Computed values

formula & space group & case & functional & remark & result & experiment \\
\hline
CaAg$_2$Zn$_2$(100) surface & I4/mmm, no. 139 & thickness t = 6.2 Å & DFT-PBEsol & - & electronic DOS in a window of about ±0.2 eV centered on the Fermi energy 0.418 states/eV per atom & - \\
Ca3W2N6 & - & (101) film, about 8 Å thick (on the ordered crystal's own axes), with P for the outermost N & DFT-HSE06 & - & theoretical electronic band gap 1.36 eV & - \\
La$_2$ZnN$_2$ & I4/mmm, no. 139 & C replacing N, substituted fraction x = 1/10 & DFT (LDA) & doubtful: the cells may differ in a second way, such as a distortion that only some of them made, so their differences needn't come from the stated change & electronic DOS in a window of about ±0.4 eV centered on the Fermi energy 0.273 states/eV per atom & - \\
HfTi$_3$O$_8$ & C222, no. 21 & neutral interstitial O, 36-atom supercell, referenced to the pure elements & DFT-PBEsol & - & defect formation enthalpy ΔH$_f$ 0.99 eV & - \\
Ag$_2$In & P$\bar{6}$2m, no. 189 & - & r2SCAN+SOC & doubtful: the k-mesh, or the interpolation on it, may be too coarse & electronic DOS in a window of about ±0.4 eV centered on the Fermi energy 0.285 states/eV per atom & - \\
Sc8PdCu2 & C2/m & (110) surface, 13.4 Å film & PET-MAD-S 1.6 (machine-learned potential) & - & surface energy σ 1.57 J/m² & - \\
A15 V$_3$Pd & - & As replacing Pd, substituted fraction x = 1/8 & DFT-HSE06 & - & substitutional energy -2.38 eV & - \\
MgY2O4 & Imma & Hf substituting for Y (6-fold site), 1 in 8 & DFT-PBEsol & doubtful & unit cell dimension a 6.464 Å; cell length b 6.590 Å; lattice parameter c 8.971 Å; relative change in mean atomic volume -1.250 % & - \\
orthorhombic LaTiO$_3$(100) surface & - & thickness t = 5.6 Å & optPBE-vdW & doubtful: it includes the strain energy of another functional's geometry & surface energy σ 1.27 J/m² & - \\
Ti4W4C5 & R3m & P substituting for C (site 2 of 3), 1 in 10 & DFT-r2SCAN & - & substitutional energy 1.97 eV & - \\
TaCo4Ag & F-43m & neutral Co vacancy, 24-atom cell & DFT-PBEsol & - & average outward movement of the atoms coordinating the defect site -0.064 Å; largest displacement of a host atom 0.072 Å & - \\
Cs2NaMnH6 & P-3m1 & (11-20) surface, 9.3 Å film & LDA+SOC & doubtful: it includes the strain energy of another functional's geometry & surface energy σ 0.27 J/m² & - \\
Ni$_3$Co$_2$Pt & Pm, no. 6 & - & DFT-HSE06 & doubtful: it includes the strain energy of another functional's geometry & formation energy from the elements -0.18 eV/atom & - \\
ZrS & I41md & Ti substituting for Zr, 1 in 18 & DFT-PBEsol & - & substitutional energy 0.55 eV & - \\
Ta4Cr2C3 & P3m1 & neutral Cr interstitial, 36-atom cell, from the pure elements & DFT-PBEsol & - & defect formation enthalpy ΔH$_f$ 3.90 eV & - \\
LaPtGe$_2$(001) surface & Cmcm, no. 63 & thickness t = 11.0 Å & SG4 & - & electronic DOS in a window of about ±0.2 eV centered on the Fermi energy 0.565 states/eV per atom & - \\
tetragonal zircon BiVO$_4$ & I4$_1$/amd, no. 141 & Br replacing O, substituted fraction x = 1/24 & OFR2 & doubtful: it includes the strain energy of another functional's geometry & substitutional energy 3.51 eV & - \\
RbLiPbCl$_6$(11$\bar{2}$0) surface & P312, no. 149 & thickness t = 13.2 Å & DFT-PBEsol & - & surface energy σ 0.23 J/m² & - \\
Rh$_4$PtAl$_5$(110) surface & P4/mmm, no. 123 & thickness t = 6.2 Å & BEEF-vdW & - & work function φ 4.97 eV & - \\
Ba$_2$GeP$_2$ & P2$_1$/c, no. 14 & In replacing Ge, substituted fraction x = 1/8 & SevenNet-0 (machine-learned potential) & - & substitutional energy 0.33 eV & - \\
Rh$_4$Pd & - & (001) film, ~14 Å thick ({110} of the parent cubic lattice), outermost Rh replaced by Co & DFT-HSE06 & - & electronic DOS in a window of about ±0.2 eV centered on the Fermi energy 0.488 states/eV per atom; spin polarization near the Fermi level -44.36 %; largest single-site spin moment (m$_{max}$) 2.428 Bohr magnetons & - \\
WPt14Pd & P4/mmm & neutral W-on-Pt antisite (site 2 of 5), 32-atom cell & DFT-PBEsol & - & electronic DOS in a window of about ±0.4 eV centered on the Fermi energy 1.122 states/eV per atom & - \\
Ta2Ru & P4/mmm & - & DFT-PBEsol & - & electronic DOS in a window of about ±0.2 eV centered on the Fermi energy 0.830 states/eV per atom & - \\
SnPbGe4Si10 & Amm2 & - & DFT-r2SCAN & - & m$_h$* (harmonic average over directions) 0.153 mₑ; median optical transition energy 3.717 eV; alloy formation enthalpy from the I$\bar{4}$2m parent compounds SnGe$_2$Si$_5$ and PbGe$_2$Si$_5$ 0.396 meV/atom & - \\
SnGa2O4 & Ama2 & neutral Sn vacancy, 42-atom cell, from the pure elements & DFT-PBEsol & - & defect formation enthalpy ΔH$_f$ 3.63 eV & - \\
RuIrCuAl & P4mm, no. 99 & - & vdW-DF-cx & - & electronic DOS in a window of about ±0.4 eV centered on the Fermi energy 0.767 states/eV per atom & - \\
BeZnSn$_2$As$_4$ & I$\bar{4}$, no. 82 & - & DFT-r2SCAN & - & m$_h$* (harmonic average over directions) 0.128 mₑ & - \\
CrFe$_2$Pd$_8$ & C2/m, no. 12 & - & rMS-RPBEl & not the ground state; doubtful: it includes the strain energy of another functional's geometry & formation energy from the elements -0.13 eV/atom & - \\
SrZnO2 & Pnma & (100) surface, 5.8 Å film & DFT (LDA) & doubtful: the cells may differ in a second way, such as a distortion that only some of them made, so their differences needn't come from the stated change & theoretical lowest direct band-gap energy E$_{dir}$ 1.742 eV & SrZnO2 (Pnma): band gap = 3.95 eV (nanostructure, optical absorption edge) \\
TiRhAs & Pnma, no. 62 & Mn replacing Ti, substituted fraction x = 1/8 & HISS & - & largest single-site spin moment (m$_{max}$) 4.409 Bohr magnetons & - \\
ScAuSn & - & (10-10) film, about 8 Å thick (on the ordered crystal's own axes), with Ag for the outermost Au & mBEEF & - & electronic DOS in a window of about ±0.2 eV centered on the Fermi energy 0.619 states/eV per atom & - \\
FeCu$_2$Al$_4$ & I4/mmm, no. 139 & Si replacing Al, substituted fraction x = 1/20 & r2SCAN+rVV10 & - & electronic DOS in a window of about ±0.4 eV centered on the Fermi energy 0.432 states/eV per atom & - \\